C3Si7 (Cm), +1.6% biaxial strain in the (001) plane; MEAM (force field); cell volume per atom 14.4 A^3/atom
GeIn2STe2 (P3m1, #156); PET-MAD-S 1.6 (machine-learned potential); cell volume per atom 27.3 A^3/atom
C4H7BrINS2 (Cc, #9), ε_[100] = -3%, uniaxial; rVV10; cell volume per atom 13.8 A^3/atom [observed: unstrained C4H7BrINS2 (Cc): volume 14.56 Å³/atom (293 K, diffraction)]
Co2Ga2Sc (I4/mmm, #139); DFT (PBEsol); cell volume per atom 14.8 A^3/atom
S4Se2Sn2Ti (C2/m, #12); r2SCAN+rVV10; cell volume per atom 23.1 A^3/atom
GeIn4Te3 (I4/mmm, #139); MACE-MPA-0 (machine-learned potential); cell volume per atom 29.4 A^3/atom
AuNiPdZn3 (I4/mmm, #139), +0.75% (110) biaxial strain; r2SCAN meta-GGA; cell volume per atom 13.8 A^3/atom
indium oxide (C2/m, #12), pressure: 15 GPa; r2SCAN meta-GGA; cell volume per atom 11.5 A^3/atom [observed: In2O3 (R-3c) at ambient pressure: volume 12.61 Å³/atom (diffraction)]
KMgRbSnTe4 (P4222, #93); r2SCAN meta-GGA; cell volume per atom 34.8 A^3/atom
Ag2Cu4In3PdSn2 (Pm, #6), ε_[001] = +2%, uniaxial; PET-MAD-S 1.6 (machine-learned potential); cell volume per atom 19.5 A^3/atom
Te4Ti3 (R-3m, #166); rev-vdW-DF2; cell volume per atom 24.9 A^3/atom
Fe3Mn2Pt3 (R3m, #160), pressure: 6 GPa; DFT (PBEsol) (remark: doubtful: the run may have ended in a false, metastable or unconverged electronic or spin state); cell volume per atom 13.1 A^3/atom
HfN4TiV2 (Pmm2, #25), ε_[001] = +1.6%, uniaxial; GFN1-xTB (tight binding); cell volume per atom 8.7 A^3/atom
vacancy-ordered double perovskite Br6Rb2Se; r2SCAN meta-GGA; cell volume per atom 33.3 A^3/atom
CdSe5Sn4 (I4/m, #87), pressure: 1.5 GPa; LAK; cell volume per atom 28.2 A^3/atom
C4OSn5 (Immm, #71); DFT (PBEsol); cell volume per atom 13.7 A^3/atom
Cl6HgMnNa2 (R3, #146), ferromagnetic order; DFT (PBEsol); cell volume per atom 23.5 A^3/atom
silver aluminum selenide (P-4m2, #115), +3% (001) biaxial strain; r2SCAN+D3(BJ); cell volume per atom 24.8 A^3/atom [observed: unstrained AgAlSe2 (I-42d): volume 23.83 Å³/atom (diffraction)]
aluminum nitride; CHGNet 0.3.0 (machine-learned potential); cell volume per atom 10.6 A^3/atom [observed: volume 10.43 Å³/atom (diffraction)]
Fe3Se (Cmcm, #63); HISS; cell volume per atom 15.9 A^3/atom
zircon gadolinium vanadate, ε_[001] = -0.8%, uniaxial; DFT (PBEsol); cell volume per atom 13.5 A^3/atom [observed: unstrained GdVO4 (I41/amd): volume 13.63 Å³/atom (diffraction)]
U4Ir4TlIn (P4/m), +0.75% biaxial strain in the (001) plane; DFT (PBEsol); cell volume per atom 20.2 A^3/atom
AlAs3GaIn (I4mm, #107); r2SCAN meta-GGA; cell volume per atom 21.6 A^3/atom
orthorhombic silicon disulfide; rev-vdW-DF2 (remark: doubtful: it relaxed to a cell whose proportions differ from the given one's by over 8%); cell volume per atom 24.1 A^3/atom [observed: volume 24.96 Å³/atom (diffraction)]